Calculated properties

Crystal & Space group & Case & Theory & Remark & Magnetic moment [μB/atom] & measured \\
\hline
Mn2ZrO6 & P-31m, no. 162 & P = 10 GPa & DFT-HSE06 & not the ground state & 0.67 & - \\
Pd8Mn & I4/mmm, no. 139 & - & HSEsol & - & 0.82 & - \\
Pt3Ni2In & P4/mmm & on the lattice of Pt3Ni2Au & DFT-r2SCAN & - & 0.41 & - \\
ErAgTe2 & R-3m, no. 166 & - & DFT (LDA) & - & 0.68 & - \\
Fe4TiS4 & I4/m, no. 87 & - & DFT (LDA) & - & 1.16 & - \\
MoMgBr6 & R-3, no. 148 & - & optB88-vdW & - & 0.25 & - \\
Ga2CrS4 & P-3m1, no. 164 & -0.75% biaxial strain parallel to (0001) & DFT-r2SCAN & - & 0.56 & - \\
CoKO2 & P4/nmm, no. 129 & -2% biaxial strain parallel to (001) & DFT-PBEsol & not the ground state & 0.98 & - \\
Ni2PtHf & P4/mmm, no. 123 & same cell size and shape as HfPtPd2 & MS2 & - & 0.00 & - \\
CrVO2 & R-3m, no. 166 & - & DFT-PBEsol & not the ground state & 0.77 & - \\
Mn5Ga & Cmmm & - & DFT-PBEsol & - & 0.57 & - \\
MnIrCo4 & F-43m & - & vdW-DF-cx & - & 1.85 & - \\
Mn2Au3Cu & P4/mmm & - & DFT-r2SCAN & - & 0.00 & - \\
Ni3CoNb2Si4 & C222, no. 21 & - & DFT-PBEsol & - & 0.08 & - \\
quaternary Heusler CrFeCoGe & F-43m & - & DFT (LDA) & - & 0.75 & saturation moment per atom = 0.75 μB (polycrystal, 5 K, M(H) in a PPMS) \\
Zn2NiCo3Sc6 & I4mm, no. 107 & - & DFT-PBEsol & - & 0.05 & - \\